First-principles data

r²SCAN predicts that the tungsten silicide W5Si3 (I4/mcm) has a V/N of 14.3 Å³ per atom.

r²SCAN predicts that intermetallic SrCr3Ga5 (P3m1) has a V/N of 18.4 Å³ per atom.

r²SCAN predicts that V6Ti5Sc2MgCaN15 (C2) has a V/N of 9.8 Å³ per atom.

r²SCAN predicts that intermetallic RuAl2Sn4 (C2) has a V/N of 25.9 Å³ per atom.

r²SCAN gives Ir2Bi2O7 pyrochlore a V/N of 12.5 Å³ per atom.

r2SCAN+rVV10 predicts that Sc3Si4Bi3 (P2/m) has a V/N of 22.9 Å³ per atom.

r²SCAN gives the zirconium silicide ZrSi3 (Cmcm) a V/N of 18.0 Å³ per atom.

r2SCAN+U predicts that the nickel indium oxide Ni2In2O5 (P-1) has a V/N of 11.7 Å³ per atom.

r2SCAN+rVV10 predicts that TaMgSbO6 (Pbcn) has a V/N of 11.1 Å³ per atom.

r²SCAN predicts that Fe2Rh3Si (P4/mmm) has a V/N of 13.1 Å³ per atom.

r2SCAN+rVV10 predicts that the rubidium potassium silver telluride RbKAg4Te3 (C2/m) has a V/N of 29.0 Å³ per atom.

r2SCAN+rVV10 gives CmPS3 (P21/c) a V/N of 20.5 Å³ per atom.

r²SCAN gives V3In (Pm-3n) a V/N of 16.0 Å³ per atom.

r²SCAN predicts that Zn3In2N4 (P63/mmc) has a V/N of 13.5 Å³ per atom.

r²SCAN predicts that Fe3C-type Pd3Si has a V/N of 14.5 Å³ per atom.

r2SCAN+U gives the barium magnesium vanadium fluoride BaMgVF6 (P-31m) a V/N of 15.5 Å³ per atom.

Measurements on W2MnB2 (P4/mbm) find a volume of 10.58 Å³/atom (diffraction). r²SCAN gives W2MnB2 (Cmmm) a V/N of 10.8 Å³ per atom.

r2SCAN+rVV10 predicts that SiB2CS2 (P3m1) has a V/N of 12.7 Å³ per atom.

r²SCAN predicts that La2FeGe4 (Amm2) has a V/N of 22.4 Å³ per atom.

HSE predicts that Ca7Ru2O12 (R32) has a V/N of 13.0 Å³ per atom.

r²SCAN gives the calcium hafnium arsenide Ca4HfAs4 (Cm) a V/N of 25.9 Å³ per atom.

r²SCAN predicts that the scandium osmium oxide ScOsO4 (P21/c) has a V/N of 11.2 Å³ per atom.

r2SCAN+rVV10 predicts that YCF7 (P21) has a V/N of 12.6 Å³ per atom.

r²SCAN predicts that the zinc cobalt iridium sulfide Zn2Co3IrS8 (P4332) has a V/N of 16.2 Å³ per atom.

r2SCAN+rVV10 gives MoCuTe2S6 (P1) a V/N of 24.4 Å³ per atom.

r2SCAN+rVV10 gives Al2MoSe4 (P-1) (no spin) a V/N of 23.6 Å³ per atom.

r²SCAN gives intermetallic LaYIn4 (P6/mmm) a V/N of 26.7 Å³ per atom.

r²SCAN predicts that the calcium zirconium oxide CaZrO (P-3m1) has a V/N of 18.1 Å³ per atom.

r2SCAN+rVV10 gives CuMgNiCoSe4 (P63/mmc) a V/N of 18.9 Å³ per atom.

r²SCAN gives Ra4Bi2O9 (P-1) a V/N of 18.7 Å³ per atom.

r²SCAN gives Mn2PrSrO5F (P21) a V/N of 12.1 Å³ per atom.

r2SCAN+U predicts that the lutetium copper oxide Lu3CuO6 (Ibca) has a V/N of 12.8 Å³ per atom.